{"formula": "Cu2NiSiSe4", "sg": "Pmn21", "xc": "r²SCAN", "net moment [μB/atom]": 0.21}
{"formula": "ordered CdSe0.125S0.375Te0.5", "sg": "Pm", "case": "at 2 gigapascals", "xc": "HSE12s", "computed smallest direct gap [eV]": 0.950}
{"formula": "Ag8In3", "sg": "C2/m", "xc": "r²SCAN", "volume [Å³/atom]": 18.5}
{"formula": "Bi2SbTe4", "sg": "Imma", "xc": "GGA-PBEsol", "volume [Å³/atom]": 34.1}
{"formula": "AlBNP", "sg": "C2/m", "xc": "MN15-L", "hole mass (harmonic mean over directions) [m_e]": 0.748}
{"formula": "1T'-TaTe2", "sg": "C2/m", "case": "at 1.5 gigapascals", "xc": "rev-vdW-DF2", "density of states within about 0.2 eV of the Fermi level [states/eV per atom]": 0.372}
{"formula": "InAl5AsSb5", "sg": "P3m1", "xc": "GGA-PBEsol", "mean electron mass [m_e]": 0.07}
{"formula": "MgGeSe2", "sg": "P4/mmm", "xc": "PET-MAD-S 1.6 (machine-learned potential)", "elastic constant C44 [GPa]": 31.51, "Poisson's ratio (Hill average)": 0.237, "longitudinal speed of sound in a polycrystal [km/s]": 4.847, "transverse speed of sound in a polycrystal [km/s]": 2.845, "elastic Debye temperature [K]": 337.0}
{"formula": "AgYPo2", "sg": "R-3m", "xc": "PET-MAD-S 1.6 (machine-learned potential)", "remark": "without LO-TO splitting", "top optical phonon [cm-1]": 140}
{"formula": "HfV3Co4Si4", "sg": "Pm", "xc": "GGA-PBEsol", "computed band gap [eV]": 0.00}
{"formula": "Ti6CoPt", "sg": "I4/mmm", "case": "+1% isotropic strain within the (001) plane", "xc": "r²SCAN", "lattice constant a [Å]": 4.376, "lattice constant c [Å]": 13.12, "density [g/cm³]": 7.153, "mean distance to the nearest neighbour [Å]": 2.700, "shortest distance from Co to its first shell of neighbours [Å]": 2.667, "longest distance from Co to its first shell of neighbours [Å]": 2.667}
{"formula": "TaWN2", "sg": "P-3m1", "case": "on the lattice of TaNbN2", "xc": "revTPSS", "density of states within about 0.4 eV of the Fermi level [states/eV per atom]": 0.377}
{"formula": "ordered Mg0.2Hg0.8S0.2Te0.8", "sg": "Imm2", "xc": "GGA-PBEsol", "energy of formation [eV/atom]": -0.32}
{"formula": "Mg3In2O6", "sg": "R3m", "xc": "r²SCAN", "bulk modulus [GPa]": 136}
{"formula": "BaSr2MgP2O", "sg": "I4mm", "xc": "MACE-MPA-0 (machine-learned potential)", "energy of formation [eV/atom]": -1.31}
{"formula": "C5H4N2O3S2", "sg": "P-1", "case": "at 1.5 GPa", "xc": "PET-MAD-S 1.6+D3(BJ) (machine-learned potential)", "remark": "doubtful: it relaxed to a cell whose proportions differ from the given one's by over 8%; without LO-TO splitting", "top optical phonon [cm-1]": 3534}
{"formula": "perovskite MnTiO3", "xc": "GGA-PBEsol", "remark": "not the ground state", "largest spin moment on one atom [μB]": 4.361, "measured": "MnTiO3 (R-3): ordered moment 4.55 μB (powder, for Mn, 4.2 K, neutron diffraction)"}
{"formula": "antiperovskite Yb3AlC", "xc": "GGA-PBEsol", "shear modulus (Hill average) [GPa]": 11.06, "Young's modulus (Hill average) [GPa]": 30.63, "elastic constant C11 [GPa]": 49.70, "elastic constant C12 [GPa]": 41.21, "elastic constant C44 [GPa]": 20.54, "Poisson's ratio (Hill average)": 0.384}
{"formula": "Ir2CoNiAl4", "sg": "P4mm", "xc": "LDA (VWN)", "net moment [μB/atom]": 0.05}
{"formula": "B7N5P2", "sg": "I-4m2", "xc": "r²SCAN", "remark": "doubtful", "hole mass (harmonic mean over directions) [m_e]": 0.411}
{"formula": "Sr2AgHgBi2", "sg": "P3m1", "case": "-1.5% isotropic strain within the (0001) plane", "xc": "r2SCAN+rVV10+SOC", "computed band gap [eV]": 0.00}
{"formula": "SmSnO", "sg": "P4/nmm", "xc": "SCAN+rVV10", "volume [Å³/atom]": 21.5}
{"formula": "Pb2OSe", "sg": "P4/nmm", "xc": "HSE", "density [g/cm³]": 8.448, "mean distance to the nearest neighbour [Å]": 2.554, "lattice constant a [Å]": 4.614, "lattice constant c [Å]": 9.407, "mean distance from the Pb site to its first shell of neighbours [Å]": 2.434}
{"formula": "Pb4CdS2Se3", "sg": "R-3m", "xc": "GGA-PBEsol", "elastic Debye temperature [K]": 202.3}
{"formula": "CSe2", "sg": "Pa-3", "xc": "r²SCAN", "remark": "doubtful: it includes the strain energy of another functional's geometry", "energy of formation [eV/atom]": 0.63}
{"formula": "InGaAl4Se6", "sg": "Cm", "case": "+1.12% shear strain between [010] and [001]", "xc": "r2SCAN+D3(BJ)", "remark": "doubtful", "mean electron mass [m_e]": 0.33}
{"formula": "BaSrRhH5", "sg": "Imm2", "case": "-2.4% strain applied along the [100] axis", "xc": "HSE", "longest distance from Rh to its first shell of neighbours [Å]": 1.814, "mean transverse strain [%]": 0.647}
{"formula": "NaHTe", "sg": "P4/nmm", "xc": "BEEF-vdW", "remark": "doubtful: it relaxed to a cell whose proportions differ from the given one's by over 8%", "elastic constant C13 [GPa]": 1.92, "elastic constant C33 [GPa]": 4.74, "elastic constant C44 [GPa]": 1.26, "median energy of the optical transitions [eV]": 5.833, "Poisson's ratio (Hill average)": 0.259}
{"formula": "Hf4Ta4Ti7Mn", "sg": "P-43m", "case": "on the lattice of Hf4Ta4MnRu7", "xc": "GGA-PBEsol", "mean distance to the nearest neighbour [Å]": 2.684, "mean distance from the Ti site to its 8 nearest neighbours [Å]": 2.752}
{"formula": "PdNi6Ge4", "sg": "P3m1", "xc": "MACE-MPA-0 (machine-learned potential)", "elastic constant C44 [GPa]": 25.19, "Poisson's ratio (Hill average)": 0.413, "longitudinal speed of sound in a polycrystal [km/s]": 4.529, "transverse speed of sound in a polycrystal [km/s]": 1.745, "elastic Debye temperature [K]": 248.4}
{"formula": "inverse perovskite Ti3InN", "case": "-2.4% strain applied along the [001] axis", "xc": "WC", "volume [Å³/atom]": 14.3}
{"formula": "antifluorite K2SnCl6", "case": "+2% isotropic strain within the (001) plane", "xc": "r²SCAN", "density [g/cm³]": 2.673, "mean distance to the nearest neighbour [Å]": 2.685, "shortest distance from Sn to its first shell of neighbours [Å]": 2.432, "longest distance from Sn to its first shell of neighbours [Å]": 2.450, "strain normal to the (001) plane [%]": -2.120, "measured": "unstrained K2SnCl6 (cubic, Fm-3m): density 2.71 g/cm³"}